DFT results

Calculations on TaNbC2 (P-6m2) (on the lattice of TaNbN2) with TPSS yield a density of states within about 0.2 eV of the Fermi energy of 0.791 states/eV per atom.

With DFT-PBEsol, we obtain for norsethite BaMgC2O6 (R-3c) (under an applied pressure of 8 GPa) an electron effective mass of 1.03 m_0.

Calculations on CoRu2Si6 (P-3m1) with DFT-PBE yield a volume per atom of 14.4 Å³/atom.

Calculations on Se2 Te2 V1 Y1 (P-6m2) with DFT-HSE06 yield a computed band-gap energy of 0.00 eV.

Calculations on Pb2TiHfO6 (P4mm) with vdW-DF-C09 yield a formation energy per atom of -2.72 eV per atom.

With DFT-PBEsol, we obtain for diniobium carbide (P-3m1) (under an applied pressure of 3 GPa) a volume per atom of 13.6 Å³/atom.

Calculations on Al1 Nb1 (Cmmm) with PET-OMAD-S (machine-learned potential) yield a volume per atom of 16.4 Å³/atom.

Calculations on Co3 Fe2 Ni3 (Pmmm) (-2.4% [100] uniaxial strain) with PET-OMat-S (machine-learned potential) yield a volume per atom of 10.9 Å³/atom.

With DFT-PBEsol, we obtain for Ge3 Si5 (Cm) a volume per atom of 21.0 Å³/atom.

With MACE-MPA-0 (machine-learned potential), we obtain for Bi1 K1 O6 Sn2 (Pmm2) a minimum optical phonon frequency ω_min at the Γ point (imaginary modes negative) of -65.68 cm^-1.

Calculations on Hf2 N2 O1 Ti1 (I4/mmm) with DFT-r2SCAN yield a density of states within about 0.2 eV of the Fermi energy of 0.458 states/eV per atom.

With PET-OMAD-S (machine-learned potential), we obtain for wurtzite SiGe a volume per atom of 21.2 Å³/atom.

Calculations on a sheet of Hg2Ga2SSe3 with DFT-PBEsol (remark: doubtful) yield an E_vac − EF of 6.12 eV.

With DFT (LDA), we obtain for Ni1 Pt1 (P-6m2) a density of states within about 0.2 eV of the Fermi energy of 1.668 states/eV per atom, an average vF of 2.504 10⁵ m/s, a spin polarization near EF of -73.64 % and a largest single-site spin moment (m_max) of 0.810 μ_B. In the lab, Ni0.5Pt0.5 (alloy, Fm-3m) shows an ordered moment of 0.28 μB (for Ni, magnetic diffuse neutron scattering).

Calculations on Mg3Zn5O8 (Pm) with DFT-PBEsol (remark: doubtful: it includes the strain energy of another functional's geometry) yield a formation energy per atom of -1.95 eV per atom.

With DFT-PBEsol, we obtain for lithium bismuthide (P6_3/mmc) (remark: doubtful) an ε∞ (isotropic average) of 9.928.

Calculations on Cd1 Mg2 Te6 Zn3 (P3m1) with MACE-MPA-0 (machine-learned potential) yield a minimum optical phonon frequency ω_min at the Γ point (imaginary modes negative) of 20.65 cm^-1.

Calculations on In4S3Te3 (Cm) (-2% biaxial strain in the (100) plane) with PBE+D3(BJ) yield an elastic strain energy of 6.035 meV per atom and an average in-plane normal stress (+ tensile, − compressive) of -1.644 GPa.

Calculations on O4 Pb1 Si1 (F-43m) with DFT-PBE yield a calculated density of 3.338 g cm⁻³, an average nearest-neighbour interatomic distance of 1.689 angstrom, a lattice parameter a of 8.413 angstrom and a ⟨dNN⟩ (Pb site, 4-fold coordination) of 2.020 angstrom.

Calculations on Al2 In1 N6 Sc3 (P3m1) with PET-MAD-S 1.6 (machine-learned potential) yield an elastic stiffness constant C44 of 60.20 GPa, a Voigt-Reuss-Hill Poisson ratio ν_VRH of 0.331, a longitudinal sound velocity vl (polycrystalline) of 7.697 km/s, a polycrystalline transverse sound velocity of 3.868 km/s and an elastic Debye temperature θD of 546.4 K.

Calculations on O6 Pb2 Sn1 Ti1 (Fm-3m) (+2% [110] uniaxial strain) with DFT-PBEsol yield a volume per atom of 12.9 Å³/atom.

Calculations on Fe1 Ni1 Pd1 Pt1 (Pmmm) with DFT-PBEsol yield a formation energy per atom of -0.13 eV per atom.

With DFT-PBEsol, we obtain for MgZnO2 (P-4m2) (+2.4% biaxial strain in the (001) plane) a volume per atom of 11.9 Å³/atom.

Calculations on Co2 Si2 Ta1 Ti1 (P2_1/m) with DFT-PBEsol yield a volume per atom of 12.8 Å³/atom.

With PET-MAD-S 1.6 (machine-learned potential), we obtain for Ag1 Au2 In1 (F-43m) a volume per atom of 18.6 Å³/atom.

Calculations on C1 Si1 Sn1 Ta1 (Cm) (under an applied pressure of 0.5 GPa) with PET-OMAD-S (machine-learned potential) yield a volume per atom of 16.3 Å³/atom.

With DFT-PBEsol, we obtain for Cu2 La1 Mn1 (P4/mmm) (remark: not the ground state) a formation energy per atom of 0.15 eV per atom.

Calculations on Sc2Ge2Te5 (P-3m1) (at 6 GPa) with rev-vdW-DF2 yield a computed smallest direct gap of 0.464 eV.

Calculations on HfSiC2 (P3m1) with DFT-PBE (remark: doubtful) yield an ε∞ (isotropic average) of 13.36 and a direction-averaged n(0) of 3.655.

With DFT-PBEsol, we obtain for Al5 As2 In3 P2 Sb4 (Cm) a lattice parameter a of 13.99 angstrom, a unit-cell parameter b of 8.414 angstrom, a c-axis length of 10.13 angstrom, a calculated density of 4.530 g cm⁻³, an average nearest-neighbour interatomic distance of 2.518 angstrom and a β angle of the conventional unit cell of 133.6 deg.

With DFT-PBEsol, we obtain for LaLuO3 (P3m1) a volume per atom of 14.1 Å³/atom.

Calculations on a sheet of Sn2Se3Te (on the lattice of W2Se3Te) with DFT-PBEsol (remark: doubtful) yield an E_vac − EF of 5.13 eV.